LaInF6 (Fm-3m); DFT-r2SCAN; La 5d electron count per atom (filled states): 0.8; VBM-referenced center of mass of the occupied La 5d partial DOS: -1.36 eV; La 4f electron count per atom (filled states): 0.2; VBM-referenced center of mass of the occupied La 4f partial DOS: -0.78 eV; In 5s electron count per atom (filled states): 0.4; VBM-referenced center of mass of the occupied In 5s partial DOS: -3.60 eV
Ba6IrIn2 (P21/c, monoclinic); DFT-r2SCAN; total DOS at the Fermi energy calculated with SOC: 0.43 per eV per atom
C8H10Br2Cl4N6O2Pd (P-1, triclinic); r2SCAN+rVV10; mean atomic volume: 13.2 Å³/atom; vs measured: volume 13.76 Å³/atom (295 K, diffraction)
FeCrV4O12 (C2, monoclinic); r2SCAN+U; O 2p electron count per atom (filled states): 4.8; VBM-referenced center of mass of the occupied O 2p partial DOS: -3.91 eV